formula; space group; system; method; volume [Å³ per atom]; lab value
NiFeGa₂S₅; R3m; -; r2SCAN+rVV10; 18.5; -
RbUS₂; R3̄m; -; PBE; 27.9; -
ZnMn₂N₂; I4/mmm; -; r2SCAN; 10.8; -
Sc₃BiN; Pm3̄m; -; PBE; 18.3; -
stannum indium sulfide; R3m; -; HSE06; 23.7; -
YbPt₂Si; Cmcm; non-spin-polarized; r2SCAN; 17.1; YbPt2Si (Pnma): volume = 16.80 Å³/atom (298 K, diffraction)
Na2BaHgP2; Pmc21; -; r2SCAN+rVV10; 25.3; -
WMn₂FeP₄; Cc; -; r2SCAN; 13.4; -
lead tetrachloride; P2₁/m; -; PBE; 34.6; PbCl4 (C2/c): volume = 30.40 Å³/atom (150 K, diffraction)
Nd₄C₆H₃; I4̄3d; -; r2SCAN+rVV10; 12.6; -
Li2InAlS4; Pc; -; r2SCAN+rVV10; 21.0; -
Pd₆Si₂P; P6̄; -; r2SCAN; 14.2; -
1T-Lu₂CCl₂; -; -; r2SCAN+rVV10; 20.1; -
OsN₄F₃; Cc; -; r2SCAN; 15.6; -
NiMnI₂; P3m1; -; r2SCAN+rVV10; 25.6; -
KCaBe₃F₉; P6̄c2; -; r2SCAN0; 14.0; -
Th(SO₄)F₂; C2/c; -; r2SCAN; 16.7; -
Ba₂CuZn₂As₃; P6₃/mmc; -; HSE06; 24.7; -
Ag3TaTe4; P-43m; -; HSE06; 34.5; -
RaVF₆; R3̄m; -; r2SCAN+U; 14.9; -
CsNiCl3; P63/mmc; -; PBE; 28.1; volume = 25.93 Å³/atom (100 K, diffraction)
LiYTe₂; Pnma; -; r2SCAN; 29.0; -
zinc indium sulfide; Imma; -; r2SCAN+rVV10; 21.5; ZnIn2S4 (R3m): volume = 22.90 Å³/atom (diffraction)
K₃Fe₂F₇; I4/mmm; -; r2SCAN; 14.9; -
Sr2AlWO6; I4/mmm; -; r2SCAN+U; 11.7; -
Sr2TaMoO6; C2/m; -; r2SCAN; 13.0; -
rhodium oxyhydroxide; R3m; -; optB86b-vdW; 9.3; -
AgFe₃O₆; R3; -; r2SCAN+U; 10.7; -
Ti₃Cd₂; I4/mmm; -; r2SCAN+rVV10; 18.2; -
Ra₂SeBr₂; P3̄m1; -; r2SCAN+rVV10; 39.5; -
Na3Fe5O9; C2/c; -; r2SCAN+U; 12.6; volume = 12.59 Å³/atom (diffraction)
Nb₄IrB₄; C2/m; non-spin-polarized; PBE; 11.9; -